Calculated properties

Task: estimate the MACE-MPA-0 (machine-learned potential) result for BaMgTl2Cl6 [R-3, no. 148].
Answer: lowest optical phonon at the zone centre (negative if imaginary) 33.38 cm⁻¹

Q: What does vdW-DF3-opt1 give for 9R copper?
A: The density of states within about 0.2 eV of the Fermi level is 0.299 states/eV per atom and the mean Fermi velocity is 10.30 10⁵ m/s.

Q: What does PBEsol give for Mg2CdZn3Se6 [P3m1, no. 156]?
A: The bulk modulus is 55 GPa.

Q: What does PBEsol give for kiddcreekite (Cu6SnWS8)?
A: The calculated band gap is 0.4 eV.

Q: What does r2SCAN give for Ti5Cu [P4/mmm, no. 123]?
A: The density is 5.151 g/cm³, the mean distance to the nearest neighbour is 2.778 Å, the lattice constant a is 2.897 Å, the lattice constant c is 11.63 Å and the mean distance from the Ti site to its 14 nearest neighbours is 3.012 Å.

Q: What does vdW-DF2 give for MnPbF6 [P-1] (on the lattice of MnSnF6)?
A: The largest spin moment on one atom is 2.638 μB.

Task: estimate the BEEF-vdW result for ScNi4Al [Cmmm, no. 65].
Answer: volume 14 Å³/atom

In experiments on TiIr (P4/mmm), the volume is 14.74 Å³/atom (diffraction).
Task: estimate the HISS result for TiIr [Cmcm].
Answer: volume 15 Å³/atom

Task: estimate the r2SCAN result for SnPbGe2 [P-4m2, no. 115].
Answer: density of states within about 0.2 eV of the Fermi level 0.074 states/eV per atom

Q: What does r2SCAN give for Mn4Fe2GeSi [P-4m2] (at 8 GPa) (remark: doubtful)?
A: The change in volume is -5.614 %.

Q: What does HSE06 give for SrB2PtO6 [R-3, no. 148] (at 6 GPa)?
A: The calculated smallest direct gap is 4.340 eV.

Q: What does PBEsol give for GaAl2P2N [Imm2, no. 44] (remark: doubtful)?
A: The static permittivity is 14.